| Compound | Space group | Case | experimental value | Functional | Remark | Theoretical band gap [eV] |
|---|---|---|---|---|---|---|
| Pd3Si | #221 | - | - | hybrid DFT (HSE06) | - | 0.00 |
| BeCd2Te3 | #156 | +2.4% (0001) biaxial strain, out-of-plane dimension fixed | - | DFT-PBEsol | - | 0.99 |
| Cs3Au2Br | #71 | at a pressure of 1 GPa | - | hybrid DFT (HSE06) | - | 3.05 |
| ordered Ba0.75Sr0.25O | #65 | - | - | DD-RSH-CAM | - | 4.59 |
| NaNbS2 | #187 | - | - | hybrid DFT (HSE06) | - | 1.00 |
| monoclinic AlGaO3 | - | - | AlGaO3 (alloy, R-3c): band gap = 6.45 eV (film, XPS energy-loss onset) | hybrid DFT (HSE06) | - | 5.30 |
| CoCuAg8 | #65 | - | - | DFT (r2SCAN) | not the ground state | 0.00 |
| BaV2PdO8 | #147 | +2% equibiaxial strain in (11-20) | - | PBEsol+DMFT | - | 2.38 |
| SrLaAg2Sb2 | #164 | - | - | LDA (VWN) | - | 0.00 |
| MgCd2S2Se | #119 | fixed MgZn2S2Se cell | - | hybrid DFT (HSE06) | - | 2.90 |
| geikielite (magnesium metatitanate) | - | - | band gap = 3.7 eV (298 K) | DD-r2SCANH | - | 6.25 |
| In2Ga2PSb3 | #8 | at a pressure of 6 GPa | - | DFT (r2SCAN) | - | 0.86 |